Y₂Ag₂Ga in Cmmm, #65 / DFT (r2SCAN) / N(E) within ~0.2 eV of EF 0.617 states/eV per atom
ZnPd2Cu in Fm-3m / MS0 / V/N 13 A^3/atom
CuMoO₄-III, -1.5% (010) biaxial strain / DFT-PBEsol (remark: not the ground state) / lowest zone-center optical phonon frequency (negative if imaginary) 101.5 cm⁻¹
O1-NiO2 in P-3m1, +2.4% shear strain between [1-100] and [0001] / r2SCAN+D3(BJ) / calculated lowest direct band-gap energy E_dir 1.527 eV
CsRbTeSe in P3m1 / DFT-PBEsol / modulus of rigidity (Hill average) 6.86 GPa / Young's modulus (Voigt–Reuss–Hill average) 17.56 GPa / elastic stiffness constant C11 25.98 GPa / elastic stiffness constant C12 14.52 GPa / elastic stiffness constant C13 6.51 GPa
AgGaSe₂ in P3m1, #156 / PET-OMat-S (machine-learned potential) / V/N 26 A^3/atom; vs measured: AgGaSe2 (I-42d): volume 24.42 Å³/atom (diffraction)
La₂Ni₃Si in P6̄m2, #187 / DFT-PBEsol / heat of formation -0.5 eV atom⁻¹
K₂AgAuH₆ in I4/mmm, #139 / PET-MAD-S 1.6 (machine-learned potential) / heat of formation -0.1 eV atom⁻¹
RuPtAgAl in F4̄3m, #216 / BLYP / V/N 16 A^3/atom
TaRuAs in F4̄3m, #216, -1.5% (111) biaxial strain / PBEsol+DMFT / largest persistent d-electron local moment in the paramagnet 0.062 μ_B / max. instantaneous d moment 1.449 μ_B
ordered In₀.₅Al₀.₅Sb in R3m, #160, +1.5% (0001) biaxial strain / DFT (r2SCAN) / perpendicular strain ε⊥ along the (0001) normal -0.794 %
zircon (ZrSiO₄), +3% (110) biaxial strain / hybrid DFT (HSE06) / calculated VBM–CBM gap 6.2 eV; vs measured: unstrained ZrSiO4 (body-centred tetragonal, I41/amd): band gap 6.5 eV (approximate)